DFT results

FeNpBr6 (space group P-31m, trigonal) was studied in HSE, where its sizes of the largest moments within atomic spheres (Fe) equals 3.67 μB and its sizes of the largest moments within atomic spheres (Np) equals 3.01 μB.
BaAgRu2O8 (space group C2/m, monoclinic) was studied in HSE, where its sizes of the largest moments within atomic spheres (Ru) equals 0.63 μB and its sizes of the largest moments within atomic spheres (O) equals 0.18 μB.
Na2CoPdO4 (space group P2/m, monoclinic) was studied in HSE, where its sizes of the largest moments within atomic spheres (Pd) equals 0.53 μB and its sizes of the largest moments within atomic spheres (O) equals 0.18 μB.
NaUI6 (space group C2, monoclinic) was studied in HSE, where its sizes of the largest moments within atomic spheres (U) equals 1.39 μB.
CaFeGe2O6 (space group P21/c) was studied in HSE, where its sizes of the largest moments within atomic spheres (Fe) equals 3.42 μB. When CaFeGe2O6 (C2/c) is measured, the ordered moment is 4.4 μB (for Fe, 4 K, neutron powder diffraction).
Fr3Co2F7 (space group I4/mmm, tetragonal) was studied in HSE, where its sizes of the largest moments within atomic spheres (Co) equals 2.63 μB.
Within HSE, MgRhF6 (space group C2/m, monoclinic) is found to have a sizes of the largest moments within atomic spheres (Rh) of 0.61 μB.
Within HSE, Mg14FeCrO16 (space group Pmmm, orthorhombic) is found to have a sizes of the largest moments within atomic spheres (Fe) of 3.42 μB and a sizes of the largest moments within atomic spheres (Cr) of 3.14 μB.
Sc2S (space group P63mc, hexagonal) was studied in HSE, where its sizes of the largest moments within atomic spheres (Sc) equals 0.13 μB.
RbTl2MnBr6 (space group P1) was studied in HSE, where its sizes of the largest moments within atomic spheres (Mn) equals 4.00 μB.
Within HSE, LiSrVF6 (space group P312, trigonal) is found to have a sizes of the largest moments within atomic spheres (V) of 1.55 μB.
CsMo(AsO4)2 (space group P-1) was studied in HSE, where its sizes of the largest moments within atomic spheres (Mo) equals 0.52 μB.